Simulation summary

We ran r²SCAN+U on Fe₄O₅ (Cmcm, no. 63) (remark: in its own antiferromagnetic order) and found that its net magnetic moment μ is 0.00 μ_B/atom.

When ZrSiS (P4/nmm) is calculated with revTPSS (remark: without LO-TO splitting), the highest phonon wavenumber at q = 0 (without LO–TO splitting) is 355 cm-1. When it is measured, the highest zone-centre phonon is 347 cm⁻¹ (tetragonal PbFCl-type, single crystal, 300 K, Raman spectroscopy).